the Ga$_2$La$_4$O$_9$ cuspidine (011) surface was studied in r2SCAN, where its ionization potential equals 4.92 eV. Within the study of doping limits (r2SCAN+rVV10, against HSE06's band edges), NaInGeSe4 (Pnma) is found to have a n-type doping limit below the conduction-band bottom of 0.44 eV. Within HSE06, as a correction to r2SCAN+rVV10, the orthorhombic ZnMg$_2$Rb$_3$As$_3$ (001) surface (Cmcm) is found to have an ionisation energy by HSE06 of 1.62 eV and an electron affinity by HSE06 at the most stable face of 0.25 eV. BaSrTiGeO6 (F-43m) was studied in r2SCAN, where its volume equals 11.9 Å³ per atom. Within r2SCAN, rhombohedral Rh$_4$BiTe$_7$ (R3) is found to have a shear modulus of 56 GPa and a Young's modulus of 141 GPa. Measurements on HfGe2 (Cmcm) find a volume of 18.03 Å³/atom (diffraction). Within r2SCAN, HfGe2 (Immm) is found to have a volume of 18.1 Å³ per atom. the rhombohedral PdCa$_4$O$_6$ (11-20) surface (R-3c) (on: anion) was studied in r2SCAN, where its adsorption energy of H on an anion equals -0.84 eV. Within r2SCAN, Ti5Rh8Ga3 (Cm) is found to have a theoretical band gap of 0.00 eV. the orthorhombic Ta$_2$TiC$_3$ (130) surface (Immm) was studied in r2SCAN, where its work function equals 3.55 eV. La23GdO32Cl8 (P4mm) was studied in r2SCAN (remark: the magnetic order is undecided), where its net moment equals 0.11 μB per atom. Within r2SCAN, orthorhombic Pa$_2$Pt$_2$Y$_2$Ce$_7$O$_{24}$ (Imm2) is found to have a net moment of 0.00 μB per atom. orthorhombic Cu$_2$BaO$_4$ (Pnma) was studied in HSE06, where its theoretical least direct gap equals 3.19 eV. Within PBEsol, the hexagonal Ti$_3$C (0001) surface (P-6m2) is found to have a surface energy of 2.02 J/m². cubic K$_4$Ge$_3$Si$_{16}$B$_4$ (P-43n) was studied in HSE06, where its theoretical least direct gap equals 1.80 eV and its theoretical band gap with spin-orbit coupling equals 1.74 eV. VO(NO3)3 (P21/c) was studied in r2SCAN+rVV10, where its density equals 2.45 g/cm³, its energy above competing phases equals -28 meV/atom and its cohesive energy equals 4.23 eV/atom. Within r2SCAN+rVV10, against HSE06's band edges, H$_{\mathrm{i}}$ in cubic VAu$_3$Te$_4$ (P-43m) is found to have a formation energy of interstitial H⁺ at the valence-band top of 1.51 eV. Ir2AgSn (Fm-3m) was studied in r2SCAN, where its net moment equals 0.00 μB per atom. Within r2SCAN, orthorhombic BeZn$_3$O$_4$ (Pmn2$_1$) is found to have an energy of formation of -1.95 eV per atom. Within r2SCAN+rVV10, monoclinic ScCsTe$_3$ (Cc) is found to have a volume of 41.9 Å³ per atom. Measurements on Cu2MgSiSe4 (Pmn21) find a density of 4.676 g/cm³ (orthorhombic, single crystal, calculated from X-ray cell). Within r2SCAN, Cu2MgSiSe4 (Pmn21) is found to have a density of 4.68 g/cm³, an energy above competing phases of 14 meV/atom and a cohesive energy of 3.68 eV/atom. Within r2SCAN+rVV10, tetragonal Bi$_4$Zn$_3$RhHf$_{10}$Cs (P4mm) is found to have a volume of 24.4 Å³ per atom. trigonal Ga$_4$Bi$_3$S$_4$ (P312) was studied in HSE06, where its theoretical band gap equals 0.23 eV. Within r2SCAN, the (1-11) surface of Zr3O3N2 (P-1) is found to have a surface energy of 1.12 J/m². Within HSE06, orthorhombic RuSi$_2$ (Cmce) is found to have a theoretical least direct gap of 1.14 eV and a theoretical band gap with spin-orbit coupling of 1.13 eV.